Simulation summary

| Formula | Space group | Case | Theory | Atomic volume [Å³/atom] | expt. |
|---|---|---|---|---|---|
| H$_{4}$MgSr | Cmc2$_{1}$, orthorhombic | - | DFT (r2SCAN) | 12.4 | - |
| Fe$_{2}$Lu$_{3}$Si$_{3}$ | Cmcm, orthorhombic | - | DFT (PBEsol) | 16.5 | - |
| BCr$_{2}$O$_{10}$PV$_{2}$ | C2, monoclinic | - | r2SCANh | 10.2 | - |
| Co$_{3}$Pd$_{12}$ScTi$_{4}$ | R3m, rhombohedral | - | DFT (r2SCAN) | 14.4 | - |
| NiTiW$_{2}$ | P4/mmm, tetragonal | - | DFT (r2SCAN) | 14.6 | - |
| AlGa$_{2}$Ho$_{4}$Si$_{2}$ | C2/m, monoclinic | - | DFT (r2SCAN) | 21.3 | - |
| Co$_{3}$CuNi$_{3}$ | R$\bar{3}$m, rhombohedral | - | DFT (r2SCAN) | 10.7 | - |
| Cu$_{2}$Ge$_{2}$Te$_{3}$ | Imm2, orthorhombic | - | r2SCAN+rVV10 | 25.9 | - |
| In$_{2}$O$_{3}$W | P$\bar{1}$, triclinic | - | DFT (r2SCAN) | 16.3 | - |
| InN$_{4}$Y$_{3}$ | P6$_{3}$/mmc, hexagonal | - | DFT (r2SCAN) | 14.4 | - |
| Pd6CuCd5 | Immm | - | DFT (r2SCAN) | 16.3 | - |
| CuZrSbO5 | P-1 | - | r2SCAN+rVV10 | 11.3 | - |
| Co$_{3}$O$_{5}$Zr | Pc, monoclinic | - | r2SCAN+U | 11.7 | - |
| AuGe | P63/mmc | no spin | DFT (r2SCAN) | 19.6 | - |
| SiTi$_{2}$Zn$_{3}$ | Cmmm, orthorhombic | - | DFT (r2SCAN) | 14.6 | - |
| LaFeO3 | Cmcm | - | DFT (r2SCAN) | 15.2 | LaFeO3 (Pnma): volume 12.10 Å³/atom (50 K, diffraction) |